* Sn$_3$ZrS$_5$Se$_3$ (P3m1, trigonal), neutral Se-on-Sn antisite defect (site 3 of 3), supercell of 36 atoms: DD-r2SCANH calculated maximum gap around the Fermi energy 1.817 eV, calculated HOMO-LUMO gap 1.817 eV
* Ag$_3$PS$_4$ (Pmn2$_1$, orthorhombic), P-site Ir, on 1 of 4 sublattice sites: hybrid DFT (HSE06) calculated maximum gap around the Fermi energy 1.337 eV, calculated HOMO-LUMO gap 1.337 eV; vs expt.: undoped Ag3PS4 (Pmn21): band gap = 2.43 eV (powder, diffuse reflectance)
* VZnF$_5$ (C2/c, monoclinic): hybrid DFT (HSE06) calculated maximum gap around the Fermi energy 3.535 eV, calculated HOMO-LUMO gap 3.535 eV, largest atomic spin magnetic moment 1.641 Bohr magnetons
* AlInZnTe$_4$ (I$\bar{4}$, tetragonal), Al-site Pb, on 1 of 5 sublattice sites: GAM calculated maximum gap around the Fermi energy 0.556 eV, calculated HOMO-LUMO gap 0.115 eV